Q: What does PET-OMat-S (machine-learned potential) give for NaMnF4 (P21/c) (+3% biaxial strain in the (001) plane)?
A: The energy difference ΔE with respect to the unstrained lattice is 5.431 meV per atom and the half-trace of the in-plane stress tensor (compression negative) is 2.022 GPa.

Q: What does PET-OMat-S (machine-learned potential) give for Ga3Al3Sb5P (P3m1)?
A: The Hill shear modulus is 28.00 GPa, the Young's modulus (Voigt–Reuss–Hill average) is 70.50 GPa, the elastic tensor component C11 is 87.98 GPa, the elastic tensor component C12 is 32.92 GPa, the elastic tensor component C13 is 23.44 GPa and the elastic tensor component C33 is 103.6 GPa.

Task: estimate the DFT-PBE result for cadmium zinc telluride (Cd2ZnTe3) (P3m1, #156) (P3m1-ordered, unlike-pair fraction 17%).
Answer: formation energy from the elements -0.44 eV per atom

Task: estimate the non-SCC DFTB (tight binding) result for α-quartz silica (P3_221, #154) (+2% strain applied along the [0001] axis).
Answer: atomic volume 12.5 Å³/atom
When unstrained SiO2 (P3221) is measured, the volume is 12.58 Å³/atom (298 K, diffraction).

Q: What does hybrid DFT (HSE06) give for CsCl-type thallium bromide (Pm-3m, #221)?
A: The calculated band gap Eg is 2.72 eV.
When TlBr (Pm-3m) is measured, the band gap is 2.64 eV (cubic, 4.2 K).

Q: What does DFT (LDA) give for tin carbide (Sn6C) (P-31c, #163) (using the Sn6O cell parameters)?
A: The calculated band gap Eg is 0.00 eV.

Q: What does DFT-PBE give for Al1 B4 N3 Sb2 (Cm, #8)?
A: The near-Fermi-level density of states (DOS, window half-width ≈ 0.2 eV) is 0.228 states/eV per atom.

Q: What does DFT-PBEsol give for C1 N4 Nb5 (P-6m2, #187) (external pressure of 3 GPa)?
A: The volumetric change is -0.904 %.

Q: What does revPBE give for thallium vanadium selenide (Tl3VSe4) (I-43m, #217)?
A: The atomic volume is 32.4 Å³/atom.

Task: estimate the DFT (LDA) result for FeNiB (Ima2) (+2.4% uniaxial strain along [010]).
Answer: net spin moment 0.78 μ_B/atom

Task: estimate the GW (G₀W₀@PBEsol) result for S2 Se1 Sn4 Te1 (Pm, #6).
Answer: calculated direct band gap 0.971 eV

Task: estimate the DFT (r2SCAN) result for Co6 Ge3 Si3 Zr1 (P-6m2, #187) (biaxially strained by +0.8% in the (0001) plane).
Answer: out-of-plane strain normal to (0001) -0.432 %

Task: estimate the hybrid DFT (HSE06) result for MgSc2S4 (Fd-3m) (started as I-42d).
Answer: calculated band gap Eg 2.62 eV
In the lab, it shows a band gap of 3.0 eV (powder, 300 K, optical).

Q: What does DFT (LDA) give for a 2D form of As1 Bi2 Sb3 Se4 Te5 (uniaxially strained by +1.2% along a shortest lattice vector)?
A: The calculated direct band gap is 0.704 eV.

Task: estimate the PBE+D3(BJ) result for WS2 (tungsten disulfide) (P6_3/mmc, #194) (biaxially strained by +1.2% in the (0001) plane).
Answer: energy difference ΔE with respect to the unstrained lattice 4.358 meV per atom and half-trace of the in-plane stress tensor (compression negative) 3.486 GPa

Q: What does HSEsol give for C2 Si1 Ti1 (Pm, #6)?
A: The calculated band gap Eg is 1.97 eV.

Q: What does DFT-PBEsol give for A-lanthanum oxide?
A: The atomic volume is 16.0 Å³/atom.
As measured, La2O3 (Ia-3) has a volume of 18.62 Å³/atom (diffraction).

Task: estimate the DFT (LDA) result for 1T-platinum ditelluride.
Answer: near-Fermi-level density of states (DOS, window half-width ≈ 0.2 eV) 0.424 states/eV per atom and Fermi-surface average of vF 6.021 10⁵ m/s

Task: estimate the DFT (LDA) result for potassium tantalum niobium oxide (K2TaNbO6) (R3m, #160) (under biaxial strain of -4.5% in the (11-20) plane, other dimensions fixed).
Answer: energy difference ΔE with respect to the unstrained lattice 91.41 meV per atom and half-trace of the in-plane stress tensor (compression negative) -28.80 GPa

Q: What does MACE-MPA-0 (machine-learned potential) give for HgZn3S2Se2 (Cm) (-0.75% uniaxial strain along [100])?
A: The energy difference ΔE with respect to the unstrained lattice is 0.313 meV per atom and the stress along the uniaxial loading direction (positive for tension) is -0.568 GPa.

Q: What does WC give for the Li-Ag compound Li2Ag (P6/mmm, #191) (using the Li2Pt cell parameters)?
A: The near-Fermi-level density of states (DOS, window half-width ≈ 0.2 eV) is 0.321 states/eV per atom, the Fermi-surface average of vF is 7.724 10⁵ m/s, the intraband plasma frequency ωp (isotropic average) is 6.973 eV, the bare in-plane plasma frequency ωp,ab is 6.992 eV, the free-carrier plasma energy in the c direction is 6.936 eV and the (ρλ)_avg over directions is 9.031 10⁻¹⁶ Ω m².

Q: What does PW91 give for Ge1 O8 Si2 Sn1 (P1, #1) (under biaxial strain of +2.4% in the (001) plane, other dimensions fixed) (remark: doubtful)?
A: The hole effective mass (harmonic mean over directions) is 3.275 m₀.

Task: estimate the SevenNet-0 (machine-learned potential) result for Cu1 F1 O1 Sr1 (P4/nmm, #129) (remark: without LO-TO splitting).
Answer: ω_max(Γ) 373 cm-1

Task: estimate the DFT (LDA) result for a sheet of HfZrSnSe6.
Answer: calculated band gap Eg 0.00 eV